- LiPSe2 in Cm, on the lattice of LiAsSe2: LDA calculated lowest direct bandgap 0.263 eV
- ordered AlSe0.5S0.5 in Pmn21, -1.6% uniaxial strain along [100]: HSE06@PBE calculated lowest direct bandgap 2.520 eV
- ZnF2 in P42/mnm, on the lattice of NiF2: r²SCAN calculated lowest direct bandgap 4.295 eV [measured: unstrained ZnF2 (P42/mnm): band gap 7.0 eV]
- ilmenite-type MnSnO3 in R-3, at 3 GPa: PBEsol+U calculated lowest direct bandgap 1.213 eV
- LaBiAl2O6 in P4/mmm, on the lattice of LaYAl2O6: PBE calculated lowest direct bandgap 3.297 eV
- PbHgS2 in P3m1: PBE calculated lowest direct bandgap 0.795 eV
- SnO, two-dimensional crystal: PBEsol calculated lowest direct bandgap 3.205 eV
- cubic perovskite YAlO3: PBEsol calculated lowest direct bandgap 3.416 eV
- Zn3S2Se in I-4m2, -1.5% biaxial strain in the (001) plane, other dimensions held: GLLB-SC calculated lowest direct bandgap 3.172 eV
- CaTiO3 in Pnma: LDA calculated lowest direct bandgap 2.397 eV [measured: smallest direct gap 3.5 eV (orthorhombic perovskite, Gamma-Gamma, approximate)]
- Pb2Se2VO8Cl in P21: r²SCAN calculated lowest direct bandgap 1.626 eV
- La2O3 in P-3m1: GW (G0W0 from PBE) calculated lowest direct bandgap 5.470 eV [measured: La2O3 (C-form, Ia-3): optical gap 5.6 eV (film, onset of strong absorption, UV absorption edge)]
- SnZnO2 in P3m1: r²SCAN (remark: doubtful: the gap is so narrow that the bands may be crossed or inverted) calculated lowest direct bandgap 0.605 eV
- rock-salt PbSe, +1.6% uniaxial strain along [110], other dimensions held: PBE calculated lowest direct bandgap 0.304 eV [measured: unstrained PbSe (rocksalt, Fm-3m): smallest direct gap 0.29 eV (300 K)]
- YAl3O6 in R3: HSE06@PBE calculated lowest direct bandgap 6.716 eV
- TiPtS4 in P2/m: PBE+rVV10L calculated lowest direct bandgap 0.512 eV
- Ba2ZnO3 in C2/c: PBE calculated lowest direct bandgap 2.804 eV
- HfSn3S5Se3 in Pm: r²SCANh (remark: doubtful: the step to a band edge, which was taken from another method's bands, may not hold here) calculated lowest direct bandgap 1.042 eV
- Pb2ZnS2Se in I-4m2: HSE06 calculated lowest direct bandgap 1.232 eV
- ferroelectric orthorhombic ZrO2, +1% biaxial strain in the (100) plane: HSE06 calculated lowest direct bandgap 5.660 eV [measured: unstrained ZrO2 (monoclinic, P21/c): smallest direct gap 5.3 eV (electron energy loss spectroscopy)]
- SiO2 in I4/mmm, -1% uniaxial strain along [100]: HSE06@PBE calculated lowest direct bandgap 7.191 eV [measured: unstrained SiO2 (P42/mnm): optical gap 8.75 eV (single crystal, 290 K, optical absorption threshold)]
- AuAlF4 in Cmmm: LDA calculated lowest direct bandgap 0.797 eV
- B1 AlN, -1% uniaxial strain along [111]: B3LYP calculated lowest direct bandgap 7.662 eV [measured: AlN (F-43m): smallest direct gap 5.93 eV (film, spectroscopic ellipsometry)]
- rock-salt PbTe in Fm-3m: GW (G0W0 from PBE) calculated lowest direct bandgap 0.988 eV [measured: smallest direct gap 0.32 eV (rocksalt, 300 K, direct)]